Calculated properties

compound; symmetry; method; result; lab value
orthorhombic InLaO3; -; rVV10; computed least direct gap 2.58 eV; -
Cu2CsI3; Cmcm; r²SCAN0; volume 36 Å³ per atom; volume 35.30 Å³/atom (diffraction)
H-phase Ti2CS; -; revPBE+D3; "lattice constant a 3.141 Å; lattice constant c 11.070 Å"; a = 3.21, c = 11.2 Å (diffraction)
Pd3P2S8; P-3m1; PBE0; formation energy -0.5 eV per atom; -